{"compound": "M-YTaO4", "space_group": "C2/c", "method": "HSE06", "remark": "without LO-TO splitting", "maximum zone-center phonon frequency (no LO-TO splitting) [cm-1]": 831, "measured": "highest zone-centre phonon 825 cm⁻¹ (powder, Raman at room temperature)"}